Calculated properties

## TiSSe (space group P-6m2, #187)
LDA results
cell volume per atom: 19 Å^3/atom

## Cs2MoNaF6 (space group Fm-3m), -1.2% biaxial strain in the (111) plane
PET-OMat-S (machine-learned potential) results
cell volume per atom: 18 Å^3/atom

## In2PBi (space group R3m, #160)
PBE results
cell volume per atom: 33 Å^3/atom

## CrF2 (space group P2_1/c, #14)
LDA results
cell volume per atom: 12 Å^3/atom
lab value: volume = 12.96 Å³/atom (diffraction)

## Sb8Te3Se9 (space group Pm, #6), uniaxial strain ε = -1% along [010]
PET-OMat-S+D3(BJ) (machine-learned potential) results
cell volume per atom: 28 Å^3/atom

## VC (space group P-6m2, #187)
PBE results
cell volume per atom: 9 Å^3/atom
lab value: VC (Fm-3m): volume = 9.14 Å³/atom (diffraction)

## MgAl2O4 spinel
PET-OMat-S (machine-learned potential) results
cell volume per atom: 10 Å^3/atom
lab value: volume = 9.45 Å³/atom (diffraction)

## TiSO5 (space group Pnma), -0.8% biaxial strain in the (100) plane
PBE results
cell volume per atom: 14 Å^3/atom
lab value: unstrained TiSO5 (Pnma): volume = 12.95 Å³/atom (298 K, diffraction)

## PtGe2 (space group Pnnm)
PET-OMat-S (machine-learned potential) results
cell volume per atom: 18 Å^3/atom
lab value: volume = 17.39 Å³/atom (diffraction)

## WMoSi4 (space group P4/mmm, #123)
PBEsol results
cell volume per atom: 13 Å^3/atom

## KTi2CP (space group P4mm, #99), under biaxial strain of -1.5% in the (110) plane
MACE-MPA-0 (machine-learned potential) results
cell volume per atom: 21 Å^3/atom

## TaNb5N6 (space group Pmm2), +1% uniaxial strain along [100]
PBE results
cell volume per atom: 11 Å^3/atom

## Ca5ZnO6 (space group P2/m, #10)
PET-OMat-S (machine-learned potential) results
cell volume per atom: 13 Å^3/atom

## Ge2SiC (space group P-6m2, #187), pressure: 4 GPa
LDA results
cell volume per atom: 15 Å^3/atom

## Mn2Fe3 (space group Fmmm), -3.6% biaxial strain in the (001) plane
MACE-MPA-0 (machine-learned potential) results
cell volume per atom: 10 Å^3/atom

## In4TeSe2S (space group P3m1, #156)
PBE+D3 results
cell volume per atom: 31 Å^3/atom